First-principles data

When unstrained ZrS3 (monoclinic ZrS3 type, P21/m) is measured, the highest zone-centre phonon is 527 cm⁻¹ (Raman spectroscopy). Calculations on ZrS3 in P21/m (+3% uniaxial strain along [010]) with r2SCAN+D3(BJ) (remark: without LO-TO splitting) yield a highest optical phonon frequency at Γ of 542 1/cm. Calculations on Sr2AlNbO6 in I4/m (-1.2% uniaxial strain along [110]) with DFT (r2SCAN) (remark: doubtful; without LO-TO splitting) yield a highest optical phonon frequency at Γ of 858 1/cm. Calculations on TiAg2 in P4/nmm with EAM (force field) (remark: without LO-TO splitting) yield a highest optical phonon frequency at Γ of 257 1/cm. Calculations on CoIrMnSn in Pmmm with DFT (r2SCAN) (remark: doubtful: it relaxed to a cell whose proportions differ from the given one's by over 8%; without LO-TO splitting) yield a highest optical phonon frequency at Γ of 245 1/cm. Experimentally, unstrained O4TaY (M' (modified monoclinic), P2/c) has a highest zone-centre phonon of 818 cm⁻¹ (powder, Raman-active modes only, Raman spectroscopy). Calculations on M'-type O$_4$TaY (biaxial ε$_∥$ = -1%, (100) plane) with DFT (r2SCAN) (remark: without LO-TO splitting) yield a highest optical phonon frequency at Γ of 818 1/cm. Calculations on GeHf$_2$Nb in P4/mmm with DFT (PBEsol) (remark: without LO-TO splitting) yield a highest optical phonon frequency at Γ of 197 1/cm. With DFT (r2SCAN), we obtain for CrB-type BMn (remark: without LO-TO splitting) a highest optical phonon frequency at Γ of 745 1/cm. With GFN1-xTB (tight binding), we obtain for In2AlP2As in P3m1 (remark: without LO-TO splitting) a highest optical phonon frequency at Γ of 408 1/cm.